[vdW-DF-cx] InGaP2 [P3m1], (0001) biaxial strain, ε = +1.5%: calculated band gap = 0.53 eV [experiment: unstrained InGaP2 (alloy, F-43m): band gap = 1.9 eV (295 K)]
[hybrid DFT (HSE06)] BeZnHg4S2Se4 [Cm]: calculated band gap = 1.04 eV
[DFT (LDA)] KLiInAs [R3m]: calculated band gap = 0.50 eV
[hybrid DFT (HSE06)] UPtSb [P63/mmc]: calculated band gap = 0.00 eV